{"compound": "tetragonal GaPSe4", "space_group": "I-4, no. 82", "system": "-2.4% biaxial strain in the (001) plane", "method": "PBE", "frequency of the lowest Γ-point optical mode (negative values denote imaginary frequencies) [cm⁻¹]": 50.28, "mean clamped-ion dielectric constant": 7.287, "direction-averaged n(0)": 2.700}
{"compound": "tetragonal NbHf2SiO8", "space_group": "P-4m2, no. 115", "system": "at 1.5 GPa", "method": "r2SCAN", "remark": "doubtful", "mean density of states in a window of roughly ±0.4 eV centred on E_F [states/eV per atom]": 0.222}
{"compound": "cubic TaZrPb2O6", "space_group": "Fm-3m, no. 225", "method": "MACE-MPA-0 (machine-learned potential)", "frequency of the lowest Γ-point optical mode (negative values denote imaginary frequencies) [cm⁻¹]": -111.5}
{"compound": "rhombohedral InScO3", "space_group": "R3c, no. 161", "method": "MACE-MPA-0 (machine-learned potential)", "shear modulus (VRH average) [GPa]": 71.37, "Hill-averaged Young's modulus [GPa]": 186.7, "elastic constant C11 [GPa]": 274.4, "elastic constant C12 [GPa]": 134.2, "elastic constant C13 [GPa]": 103.9, "elastic constant C33 [GPa]": 234.2}
{"compound": "RuCuCo", "space_group": "P3m1", "method": "PBEsol", "V/N [Å³ per atom]": 12}
{"compound": "orthorhombic In3BN4", "space_group": "Cmc2_1, no. 36", "method": "PBE", "Debye characteristic temperature from elastic data [K]": 443.0}
{"compound": "hexagonal PtCo", "space_group": "P6_3/mmc, no. 194", "system": "no spin", "method": "TPSS", "remark": "doubtful: it includes the strain energy of another functional's geometry", "total energy with respect to the ferromagnetically initialised solution [meV per Co atom]": 434.8}
{"compound": "Hg3S2Te", "space_group": "C2", "system": "+2.4% biaxial strain in the (100) plane", "method": "HSE06", "calculated min. direct gap [eV]": 1.232}
{"compound": "MgZnO2", "space_group": "R3m", "method": "PBEsol", "frequency of the lowest Γ-point optical mode (negative values denote imaginary frequencies) [cm⁻¹]": 115.7, "mean clamped-ion dielectric constant": 3.908, "direction-averaged n(0)": 1.977}
{"compound": "orthorhombic silicon(IV) oxide (SiO2)", "space_group": "C222_1, no. 20", "system": "-1% biaxial strain in the (001) plane", "experiment": "unstrained SiO2 (P42/mnm): optical gap = 8.75 eV (single crystal, 290 K, optical absorption threshold)", "method": "HSE06@PBE", "calculated min. direct gap [eV]": 7.564}
{"compound": "tetragonal Co3Rh3MoTi", "space_group": "P4mm, no. 99", "system": "+1.6% biaxial strain in the (001) plane", "method": "PBE", "mean density of states in a window of roughly ±0.2 eV centred on E_F [states/eV per atom]": 0.873}
{"compound": "orthorhombic CoNi5Si2Ge", "space_group": "Amm2, no. 38", "method": "revPBE", "mean density of states in a window of roughly ±0.2 eV centred on E_F [states/eV per atom]": 0.519}
{"compound": "trigonal Al3Ga3P5As", "space_group": "P3m1, no. 156", "method": "HSE06", "calculated min. direct gap [eV]": 2.120}
{"compound": "Ti4InAlC2", "space_group": "P-6m2", "method": "PBE", "mean density of states in a window of roughly ±0.2 eV centred on E_F [states/eV per atom]": 0.328}
{"compound": "zinc-blende AlP", "space_group": "F-43m", "method": "PBE", "V/N [Å³ per atom]": 21}
{"compound": "HfZr3N4", "space_group": "P-3m1", "system": "at 8 GPa", "method": "r2SCAN+rVV10", "V/N [Å³ per atom]": 12}